Computed values

Calculations on Si13C (space group Imm2) with MEAM (force field) yield a volume of 18.6 Å3/atom.
With DFT (r2SCAN), we obtain for tetragonal Ti7As (space group I4/mmm) a volume of 16.7 Å3/atom.
With DFT (LDA), we obtain for In2Se3S2 (space group Cm) a volume of 24.5 Å3/atom.
With DFT (r2SCAN), we obtain for TaAu3 (space group Fm-3m) a volume of 17.3 Å3/atom.
With rev-vdW-DF2, we obtain for ReTe2 (space group Pa-3) a volume of 23.3 Å3/atom.
With rVV10, we obtain for triclinic C52H46O4 (space group P-1) (at 2 GPa) a volume of 8.2 Å3/atom. As measured, C52H46O4 (P-1) at ambient pressure has a volume of 9.51 Å³/atom (100 K, diffraction).
Calculations on monoclinic InTaO4 ((001) in-plane biaxial strain of -1%) with PET-OMat-S (machine-learned potential) yield a volume of 12.4 Å3/atom. Measurements on unstrained InTaO4 (P2/c) find a volume of 11.98 Å³/atom (diffraction).
With DFT (r2SCAN), we obtain for rhombohedral YRhH6 (space group R-3m) a volume of 8.2 Å3/atom.
With DFT (PBEsol), we obtain for chalcopyrite CuAlS2 (space group I-42d) (-0.5% biaxial strain in the (001) plane) a volume of 18.0 Å3/atom. As measured, unstrained CuAlS2 (I-42d) has a volume of 18.57 Å³/atom (diffraction).
With r2SCAN+rVV10, we obtain for trigonal InGa5N5As (space group P3m1) a volume of 13.8 Å3/atom.
Calculations on Sc4RuAu2Ga (space group R-3m) with r2SCAN+rVV10 yield a volume of 18.3 Å3/atom.
With rev-vdW-DF2, we obtain for trigonal ordered MoS0.5Se1.5 (space group P3m1) ((0001) in-plane biaxial strain of +3%) a volume of 20.7 Å3/atom.
Calculations on tetragonal Mg2Ni8ZnAu (space group P-4m2) with PET-OMat-S (machine-learned potential) yield a volume of 12.8 Å3/atom.
Calculations on orthorhombic Co6Al5Si (space group Cmmm) with SevenNet-l3i5 (machine-learned potential) yield a volume of 11.5 Å3/atom.
Calculations on C6H2F4O2 (space group P21/c) (at 1 GPa) with HSE06+D3 yield a volume of 10.1 Å3/atom.
With DFT (r2SCAN), we obtain for monoclinic Bi2AlS4I (space group C2/m) a volume of 26.5 Å3/atom.
With DFT (PBEsol), we obtain for Ge3Si6C (space group R3m) (+1% biaxial strain in the (0001) plane) a volume of 19.1 Å3/atom.
With DFT (PBEsol), we obtain for orthorhombic ZnHF (space group Pmn21) a volume of 10.0 Å3/atom.
With DFT (r2SCAN), we obtain for tetragonal Pb3CdSe4 (space group I4/mmm) (ordered variant in I4mm) a volume of 27.9 Å3/atom.
Calculations on UAs2 (space group P4/nmm) with MACE-MPA-0 (machine-learned potential) yield a volume of 21.2 Å3/atom. Experimentally, UAs2 (P4/nmm) has a volume of 21.15 Å³/atom (diffraction).
Calculations on orthorhombic Ag2ZnSiS2Te2 (space group Fmm2) with DFT (r2SCAN) yield a volume of 25.2 Å3/atom.
With DFT (PBEsol), we obtain for tetragonal Ti3Mo5 (space group P4/mmm) ((110) in-plane biaxial strain of +1.2%) a volume of 15.5 Å3/atom.
Calculations on orthorhombic Nb6AlGaC2 (space group Amm2) ((010) in-plane biaxial strain of +2%) with PET-OMat-S (machine-learned potential) yield a volume of 15.5 Å3/atom.
Calculations on hexagonal Ga2Se3 (space group P61) with DFT (r2SCAN) yield a volume of 25.3 Å3/atom. As measured, Ga2Se3 (Cc) has a volume of 24.56 Å³/atom (diffraction).
With DFT (PBEsol), we obtain for rhombohedral InF3 (space group R-3c) (remark: doubtful: the pseudopotential, basis or grid may have caused an error) a volume of 14.9 Å3/atom. Experiment gives it a volume of 15.19 Å³/atom (diffraction).
With DFT (r2SCAN), we obtain for orthorhombic ZrTa4Mo (space group Amm2) a volume of 18.3 Å3/atom.
Calculations on δ′-Ti2N (space group I41/amd) (+2.4% uniaxial strain along [001]) with PET-MAD-S 1.6 (machine-learned potential) yield a volume of 12.7 Å3/atom. When unstrained Ti2N (I41/amd) is measured, the volume is 12.58 Å³/atom (diffraction).
With DFT (PBEsol), we obtain for orthorhombic BaScCuSe3 (space group Cmcm) (-3% [100] uniaxial strain) a volume of 22.9 Å3/atom.
With PET-MAD-S 1.6 (machine-learned potential), we obtain for HP3-SiS2 (at 3 GPa) a volume of 20.5 Å3/atom. As measured, SiS2 (I-42d) at ambient pressure has a volume of 21.34 Å³/atom (diffraction).
Calculations on rhombohedral HgGa4As4S (space group R3m) ((10-10) in-plane biaxial strain of -1.2%) with DFT (PBEsol) yield a volume of 22.8 Å3/atom.
With DFT (r2SCAN), we obtain for Rh7Sn3 (space group C2/m) (-1.5% uniaxial strain along [010]) a volume of 15.5 Å3/atom.
With DFT (PBEsol), we obtain for tetragonal NbV4Rh5 (space group P4/mmm) (-1.2% [100] uniaxial strain) a volume of 13.6 Å3/atom.